Simulation summary

## magnesium iridium oxide (MgIr₂O₄) [Fd-3m]
MACE-MPA-0 (machine-learned potential) results
volume: 12 Å3/atom

## SnPBr [P3m1]
r2SCAN+rVV10 results
ΔH_f: -0.3 eV/atom

## Nb4Ge3C [P-43m]
DFT-LDA results
electronic DOS in a window of about ±0.2 eV centered on the Fermi energy: 0.764 states/eV per atom

## osmium ruthenium arsenide (OsRuAs₄) [P2/m]
GW (G₀W₀@PBE) results
computed direct band gap: 1.200 eV

## zinc gallium telluride (Zn₂Ga₂Te₅) [P-3m1]
PBE+D3 results
electronic DOS in a window of about ±0.2 eV centered on the Fermi energy: 0.407 states/eV per atom

## scandium indium gallium oxide (ScInGa₂O₆) [R3], under biaxial strain of +1.5% in the (0001) plane
r²SCAN results
computed VBM–CBM gap: 3.0 eV

## ordered Sc₀.₂₅Ga₀.₂₅Al₀.₅N [Pm], under biaxial strain of +1.5% in the (010) plane
PET-MAD-S 1.6 (machine-learned potential) results
volume: 12 Å3/atom

## ordered MgSn₀.₅Ge₀.₅O₃ [R3]
GGA-PBE results
remark: doubtful: the result may have an error that comes from the set-up or the analysis
mean first-shell distance ⟨R⟩ for the Mg site: 2.104 Å

## indium scandium zinc oxide (InScZnO₄) [R3m], under biaxial strain of +1.6% in the (11-20) plane
GGA-PBE results
hole effective mass (harmonic mean over directions): 1.785 m_0

## Bi₃Sb₃SeS₂Te₆, two-dimensional crystal, in-plane strain: +1.6%, biaxial
PET-OMAD-S+D3(BJ) (machine-learned potential) results
strain energy per atom: 2.769 meV/atom
average in-plane stress (tensile positive): 0.906 N/m

## ZrSi₂N₄ [Pm]
PET-OMat-S (machine-learned potential) results
volume: 12 Å3/atom

## CoCuIn intermetallic [P3m1]
SevenNet-l3i5 (machine-learned potential) results
minimum optical phonon frequency ω_min at the Γ point (imaginary modes negative): 75.99 cm-1

## ordered ZnS₀.₄Se₀.₂Te₀.₄ [I-4m2]
DFT-LDA results
minimum optical phonon frequency ω_min at the Γ point (imaginary modes negative): 39.56 cm-1

## ScMg₃ intermetallic [Pm-3m]
AM05 results
remark: doubtful
average v_F: 4.311 10⁵ m/s

## cesium lithium copper fluoride (CsLiCuF₄) [P4/mmm]
GGA-PBE results
ΔH_f: -2.2 eV/atom

## B20 OsSi
GGA-PBE results
remark: without LO-TO splitting
top zone-centre optical mode: 479 cm-1

## α-Ge₃N₄
HSE06@PBE results
computed VBM–CBM gap: 3.7 eV

## W₂Mo₂BP [P2₁], uniaxial [100] strain of +1%
optB86b-vdW results
computed VBM–CBM gap: 0.0 eV

## ordered CdS₀.₅Se₀.₅ [P-6m2]
GGA-PBEsol results
remark: doubtful: the gap is so narrow that the bands may be crossed or inverted
computed direct band gap: 0.084 eV

## vacancy-ordered double perovskite Cs₂PtCl₆ [Fm-3m]
GGA-PBEsol results
cell parameter a: 10.20 Å
calculated density: 4.221 g/cm^3
average nearest-neighbour interatomic distance: 2.609 Å
min. Cl–1NN distance: 2.323 Å
distance from chlorine to the furthest atom in its first coordination sphere: 2.323 Å
experiment: a = 10.19 Å (powder), density = 4.197 g/cm³

## Ga4TeSe3 [P3m1], +1.5% uniaxial strain along [11-20]
rVV10 results
remark: doubtful: the gap is so narrow that the bands may be crossed or inverted
computed VBM–CBM gap: 0.1 eV

## InPO₄ [Pnma], uniaxial [010] strain of +1.2%
r²SCAN results
distance from indium to the furthest atom in its first coordination sphere: 2.300 Å
avg. transverse strain ε_T: -0.301 %

## Sb₂S₃, two-dimensional crystal, in-plane strain: +0.75%, biaxial
GGA-PBEsol results
hole effective mass (harmonic mean over directions): 2.122 m_0
strain energy per atom: 0.477 meV/atom
average in-plane stress (tensile positive): 0.266 N/m

## SnSi₂CGe₂ [I-4m2]
r²SCAN results
cell parameter a: 3.727 Å
lattice parameter c: 16.48 Å
calculated density: 4.819 g/cm^3
average nearest-neighbour interatomic distance: 2.255 Å